Computed values

formula & space group & case & functional & average volume per atom [Å³/atom] & experimental value \\
\hline
L10 IrMn & - & uniaxially strained by +1.5% along [001] & DFT (PBEsol) & 13 & unstrained IrMn (P4/mmm): volume 13.53 Å³/atom (diffraction) \\
Sr2TlInBr2Cl4 & P1 & - & DFT (r2SCAN) & 35 & - \\
Cu3 Ni1 Y4 & P4/mmm & - & PET-OMat-S (machine-learned potential) & 20 & - \\
Ag1 In2 Li1 Se4 & I-4 & - & MACE-MPA-0 (machine-learned potential) & 28 & - \\
NbF4 (niobium tetrafluoride) & I4/mmm & - & DFT-LDA & 12 & - \\
SrSi2 (strontium disilicide) & P-3m1 & - & DFT (PBEsol) & 23 & SrSi2 (P4332): volume 23.26 Å³/atom (diffraction) \\
Cr1 Mo3 Ti2 & R-3m & - & hybrid DFT (HSE06) & 16 & - \\
KH (potassium hydride) & P6_3/mmc & - & DFT (r2SCAN) & 22 & KH (Fm-3m): volume 23.15 Å³/atom (diffraction) \\
Al1 Ca1 Ni3 Zn1 & P2/m & - & DFT (PBEsol) & 15 & - \\
Ru1 Ta2 V2 W1 & P4mm & - & rMS-RPBEl & 15 & - \\
Ba1 Ca3 Se4 & P4/mmm & at 8 gigapascals & SG4 & 25 & - \\
LuSc3N4 & P-43m & - & r2SCAN+rVV10 & 15 & - \\
Hf2 N2 Ti1 Zr1 & Amm2 & - & DFT (r2SCAN) & 15 & - \\
Ba3 Lu4 O9 & R32 & - & hybrid DFT (HSE06) & 16 & Ba3 Lu4 O9 (R3): volume 16.24 Å³/atom (diffraction) \\
chalcopyrite-type zinc tin antimonide & - & +2.4% isotropic strain within the (001) plane & AM05 & 32 & - \\
CdCN2 & R-3m & - & DFT (PBEsol) & 9 & - \\
TiRuRhGe & F-43m & - & MACE-MPA-0 (machine-learned potential) & 14 & - \\
tetragonal BaO2 & I4/mmm & - & DFT (PBEsol) & 16 & volume 16.33 Å³/atom (diffraction) \\
Al2 P1 Sb1 & P3m1 & +2% isotropic strain within the (0001) plane & DFT (PBEsol) & 25 & - \\
Sr2SnBi2 & Cmc21 & - & DFT (r2SCAN) & 37 & - \\
Al1 In1 Ni1 & F-43m & - & DFT-LDA & 16 & - \\
Rb2TlSbO4 & Imm2 & - & mBEEF & 23 & - \\
Nb1 Se8 Sn3 & P2/m & - & r2SCAN+D3(BJ) & 26 & - \\
Ag5 In1 & R32 & - & hybrid DFT (HSE06) & 18 & - \\
Ca2 O1 S1 & R-3m & - & PET-OMat-S (machine-learned potential) & 18 & - \\
orthorhombic lanthanum gallate & - & - & r2SCAN+D4 & 12 & volume 11.74 Å³/atom (diffraction) \\
Cu1 Ga1 Mg2 Sr1 & I4mm & - & SOGGA11 & 25 & - \\
InGaZnO4 & R3m & -0.5% biaxial strain in the (10-10) plane & PET-OMAD-S+D3(BJ) (machine-learned potential) & 11 & - \\
Al1 As4 Ga1 Mg1 Sn1 & I-4 & - & PET-MAD-S 1.6 (machine-learned potential) & 25 & - \\
As2 La1 Mg1 Ni2 & P-3m1 & - & HISS & 17 & - \\
Cl2 Cs2 F4 Te1 & I4/mmm & - & AM05 & 32 & - \\
CdBe2Zn2Se5 & R3m & - & SevenNet-l3i5 (machine-learned potential) & 22 & - \\